Simulation summary

Q: What does DFT-r2SCAN give for In2GaAl3As4Sb2 (space group No. 8)?
A: The atomic volume is 26.7 Å3/atom.

Q: What does optB86b-vdW give for YAgSn (space group P-6m2)?
A: The atomic volume is 23.3 Å3/atom.

Task: estimate the HISS result for CsGaH4 (space group No. 216).
Answer: atomic volume 20.4 Å3/atom

Task: estimate the MACE-MPA-0 (machine-learned potential) result for MnTlSn (space group No. 107).
Answer: atomic volume 23.5 Å3/atom

Q: What does Stillinger-Weber (force field) give for CdZn5STe3Se2 (space group No. 8)?
A: The atomic volume is 25.8 Å3/atom.

Task: estimate the DFT (LDA) result for In4GaAsSb4 (space group No. 44).
Answer: atomic volume 31.2 Å3/atom

Task: estimate the DFT (LDA) result for WSiGe (space group No. 153).
Answer: atomic volume 13.9 Å3/atom

Q: What does rVV10 give for Zr3TiSe2Te6 (space group P2/m) (+1% biaxial strain in the (001) plane)?
A: The atomic volume is 29.8 Å3/atom.

Task: estimate the DFT-r2SCAN result for RbIBrCl (space group R3m).
Answer: atomic volume 36.2 Å3/atom

Q: What does HSE06+D3(BJ) give for Sn2GeSSe5 (space group No. 156)?
A: The atomic volume is 23.0 Å3/atom.

Q: What does PET-OMAD-S (machine-learned potential) give for BaNiS3 (space group No. 194)?
A: The atomic volume is 20.3 Å3/atom.

Task: estimate the DFT (LDA) result for CdGaAsSe (space group R3m).
Answer: atomic volume 24.7 Å3/atom

Q: What does DFT-HSE06 give for Cu2ZnGeTe4 (space group I-42m) (+1.5% uniaxial strain along [100])?
A: The atomic volume is 27.6 Å3/atom.

Q: What does PET-MAD-S 1.6 (machine-learned potential) give for Al5P2As2Sb (space group No. 160)?
A: The atomic volume is 23.1 Å3/atom.

Task: estimate the DFT-r2SCAN result for KNbO3 (space group No. 38) (+1.6% isotropic strain within the (010) plane).
Answer: atomic volume 13.3 Å3/atom
When unstrained KNbO3 (Amm2) is measured, the volume is 12.94 Å³/atom (diffraction).

Task: estimate the SG4 result for MgY4Zn2Al (space group No. 166).
Answer: atomic volume 23.4 Å3/atom

Q: What does DFT-HSE06 give for RuPdP (space group No. 216)?
A: The atomic volume is 14.1 Å3/atom.

Task: estimate the PET-OMAD-S+D3(BJ) (machine-learned potential) result for CsKAuSb (space group No. 11) (under 2 GPa).
Answer: atomic volume 30.6 Å3/atom

Q: What does DFT (LDA) give for Ag4Zn (space group No. 71)?
A: The atomic volume is 15.6 Å3/atom.

Task: estimate the PET-OMAD-S (machine-learned potential) result for Ca2PtSn (space group No. 123).
Answer: atomic volume 23.4 Å3/atom

Task: estimate the PET-MAD-S 1.6 (machine-learned potential) result for Al2SSe2 (space group No. 9) (-1% isotropic strain within the (010) plane).
Answer: atomic volume 24.0 Å3/atom

Q: What does MACE-MPA-0 (machine-learned potential) give for Fe4Cu5 (space group No. 139)?
A: The atomic volume is 12.1 Å3/atom.

Q: What does DFT-r2SCAN give for Rb2ZnCl4 (space group No. 139)?
A: The atomic volume is 28.4 Å3/atom.
Measurements on Rb2ZnCl4 (Pnma) find a volume of 29.95 Å³/atom (diffraction).

Task: estimate the vdW-DF2 result for Au2AsPS8 (space group C2).
Answer: atomic volume 25.9 Å3/atom

Q: What does DFT (LDA) give for Ga5P2AsSb2 (space group No. 160)?
A: The atomic volume is 23.4 Å3/atom.

Q: What does DFT (LDA) give for Rb2I2BrCl (space group No. 8)?
A: The atomic volume is 38.9 Å3/atom.

Task: estimate the OFR2 result for Ta2Ru2PtCo3 (space group No. 12).
Answer: atomic volume 13.3 Å3/atom

Task: estimate the DFT-PBEsol result for stannite-type Cu2HgGeS4 (-1% isotropic strain within the (110) plane).
Answer: atomic volume 19.2 Å3/atom
In experiments on unstrained Cu2HgGeS4 (I-42m), the volume is 19.84 Å³/atom (diffraction).

Task: estimate the DFT-r2SCAN result for BaSiTeO6 (space group No. 188).
Answer: atomic volume 13.9 Å3/atom

Q: What does r2SCAN+SOC give for V2AuC (space group No. 160)?
A: The atomic volume is 12.3 Å3/atom.

Task: estimate the DFT-r2SCAN result for Ca2PtAu (space group No. 38).
Answer: atomic volume 23.9 Å3/atom

Q: What does r2SCAN+D4 give for CuBC4N4 (space group P-43m) (-1.5% uniaxial strain along [001])?
A: The atomic volume is 15.5 Å3/atom.